Simulation summary

Sr6STeSe4 (space group C2/m), lattice fixed to that of Ba6STeSe4 by GGA-PBEsol → wavenumber of the lowest-lying optical phonon at the Brillouin zone centre (negative if imaginary) 53.17 1/cm, mean clamped-ion dielectric constant 5.152, directionally averaged long-wavelength refractive index 2.270
CsNaHgTe2 (space group I-4m2) by PET-OMat-S (machine-learned potential) → compression modulus 15 GPa
ordered Hf0.75Zr0.25C (space group P4/mmm) by MS1 → D(E) averaged from about 0.2 eV below to about 0.2 eV above EF 0.131 states/eV per atom
KScTi2O6 (space group Imm2) by r2SCAN-L → mean atomic volume 11.2 A^3/atom
Po3TeSe8 (space group P2/m) by HSE06+D3(BJ) → theoretical Eg 0.73 eV
PtAuBi3 (space group P21/m) by PET-OMat-S (machine-learned potential) (remark: without LO-TO splitting) → ω_max(Γ) 126 1/cm
ZnGaAlO4 (space group I-4) by HSE → theoretical Eg 4.50 eV
ordered CdSiP1.5As0.5 (space group C2) by r²SCAN → crystal density 4.258 g/cm³, mean NN distance 2.345 Å, unit-cell parameter a 12.01 Å, lattice parameter b 5.730 Å, c-axis length 5.770 Å, conventional-cell β 118.2 deg
ordered K0.5Li0.5GaS2 (space group I-4) by PET-OMAD-S (machine-learned potential) → compression modulus 31 GPa
BiSb3SeTe5 (space group Pm) by r2SCAN+D3(BJ) → heat of formation -0.19 eV atom⁻¹
CsBaN3O6 (space group R3) by MACE-MPA-0 (machine-learned potential) (remark: without LO-TO splitting) → ω_max(Γ) 1299 1/cm
AgScO2 (space group P63/mmc) by vdW-DF3-opt2 → mean atomic volume 13.8 A^3/atom
MgCd3Te4 (space group Pmm2), +3.6% shear strain between [001] and [010] by PET-OMat-S (machine-learned potential) → E_strain 2.570 meV/atom, stress in shear 0.652 GPa
In2Al5As4P3 (space group R3m), biaxially strained by -1% in the (0001) plane by r²SCAN → relative change in the (0001) interplanar spacing 0.521 %
Cu2ThBr6 (space group P-31m) by MACE-MPA-0+D3(BJ) (machine-learned potential) → mean atomic volume 27.4 A^3/atom
ZrCuSi2 (space group P4/nmm) by PET-OMat-S (machine-learned potential) → wavenumber of the lowest-lying optical phonon at the Brillouin zone centre (negative if imaginary) 138.6 1/cm
Mg3NSb (space group Pm-3m), lattice fixed to that of Mg3NBi by r²SCAN → theoretical Eg (direct) 1.381 eV; vs measured: Mg3NSb (Pm-3m): smallest direct gap = 1.3 eV (film, 295 K, optical absorption onset)
CsLiMgS2 (space group I-4m2) by MACE-MPA-0+D3(BJ) (machine-learned potential) → mean atomic volume 24.1 A^3/atom
HfTaPd10 (space group C2/m) by vdW-DF-cx → D(E) averaged from about 0.4 eV below to about 0.4 eV above EF 0.504 states/eV per atom
NaInSe2 (space group C2) by MS2 → theoretical Eg (direct) 1.437 eV
Y3Au3Ag3Al2Ga (space group Imm2), [001] axis strained by +3.6%, remaining dimensions unchanged by r²SCAN (remark: without LO-TO splitting) → ω_max(Γ) 199 1/cm
TiNbC2 (space group Pmm2) by MS-PBEl → heat of formation -0.13 eV atom⁻¹
WInO4 (space group P21/c) by r²SCAN → heat of formation -2.01 eV atom⁻¹
CdPbSSe (space group R3m) by DFT-LDA → effective mass of electrons 0.52 m0